Computed values

According to BEEF-vdW, Sr2Bi2O5 (space group Pnma) has a formation energy of -2.03 eV/atom.
According to PET-OMAD, Reuss's bound at 300 K, on a structure that the potential relaxed and DFT didn't, half-Heusler titanium nickel tin (space group F-43m) has a bulk modulus of 123 GPa. Experimentally, it has a bulk modulus of 124.9 GPa.
At the rVV10 level, orthorhombic zinc silicon nitride shows a formation energy of -0.81 eV/atom.
At the DFT (PBE) level, cubic magnesium germanide shows a longitudinal speed of sound of 5.91 km/s, a transverse speed of sound of 3.74 km/s and a Debye temperature of 436 K. Experimentally, it has a Debye temperature of 363 K.
At the DFT-LDA level, thenardite-type silver sulfate shows a theoretical least direct gap of 1.36 eV.
According to vdW-DF2, layered lithium cobalt oxide (space group R-3m) has a volume of 8.7 Å³/atom. In experiments on it, the volume is 8.06 Å³/atom (diffraction).
At the SCAN level, rhombohedral SbI3 (space group R-3) shows a lattice constant a of 7.520 Å and a lattice constant c of 21.250 Å. As measured, it has a = 7.5, c = 20.93 Å (DO5).
At the vdW-DF2 level, NaBaP3O9 (space group P2_12_12_1) shows a theoretical band gap of 5.06 eV.
At the DFT (PBE) level, mixed-valence perovskite CsAuI3 shows a lattice constant a of 8.463 Å and a lattice constant c of 12.511 Å. Experimentally, CsAuI3 (I4/mmm) has a = 8.284, c = 12.092 Å (297 K, diffraction).
At the DFT (PBE) level, cerussite (lead carbonate) shows a formation energy of -1.39 eV/atom. When PbCO3 (Pnma) is measured, the formation enthalpy is -699.2 kJ/mol (cerussite, 298.15 K).
At the r2SCAN+D3 level, Zr2InC MAX phase (space group P6_3/mmc) shows a bulk modulus of 131 GPa. Experiment gives it a bulk modulus of 127 GPa (MAX phase).
At the vdW-DF3-opt2 level, tetragonal lanthanum oxychloride (space group P4/nmm) shows a volume of 19.2 Å³/atom. In experiments on it, the volume is 19.46 Å³/atom (diffraction).
According to r2SCAN+D3, monoclinic zinc tungstate (remark: of the electrons alone, at long wavelengths) has a refractive index of 2.22 and a birefringence of 0.157. When ZnWO4 (P2/c) is measured, the refractive index is 2.2.
At the r2SCAN+D4 level, La5Ge3 (space group P6_3/mcm) shows a formation energy of -0.81 eV/atom.
At the r2SCAN+D3 level, ilmenite nickel titanate (space group R-3) (remark: without LO-TO splitting) shows a highest zone-center phonon of 701 cm-1. Experimentally, NiTiO3 (R-3) has a highest zone-centre phonon of 705 cm⁻¹ (powder, Raman spectroscopy).
At the optB88-vdW level, rubidium tetrachlorocuprate (space group Cmce) shows a theoretical band gap of 0.00 eV.
According to LAK, thorium sesquisulfide (space group Pnma) has a lattice constant a of 10.987 Å, a lattice constant b of 3.961 Å and a lattice constant c of 11.262 Å. Experiment gives Th2S3 (Pnma) a = 10.99, b = 3.96, c = 10.85 Å (diffraction, on the paper's own axes).
At the PBE+U level, spinel cadmium chromium selenide (space group Fd-3m) shows a lattice constant a of 10.949 Å. When it is measured, a = 10.755 Å (spinel).
According to optB88-vdW, Na3MoO4Cl (space group P4/nmm) has a lattice constant a of 7.484 Å and a lattice constant c of 5.318 Å. As measured, it has a = 7.494, c = 5.341 Å (296 K, diffraction).
According to PET-MAD (a learned potential that was trained on r2SCAN), at its own relaxed structure and not DFT's, Na2WO4 (space group Fd-3m) has a formation energy of -2.35 eV/atom. Experiment gives Na2WO4 (Fd-3m) a formation enthalpy of -1543.9 kJ/mol.
At the BEEF-vdW level, ZrAu2 (space group I4/mmm) shows a volume of 19.5 Å³/atom.
At the HSE06 hybrid DFT level, AsSeI (space group P2_1/c) (lattice parameters and atomic positions from r2SCAN+rVV10) (remark: it relaxed far from the starting structure) shows a theoretical band gap of 2.05 eV.
According to AM05, orthorhombic BaZn2As2 has a formation energy of -0.67 eV/atom.
According to r2SCAN meta-GGA, CaWO4 (space group I41/a) (on the r2SCAN+D4 structure) has an electronic permittivity of 3.60. In experiments on it, the electronic permittivity is 3.75 (scheelite, along c).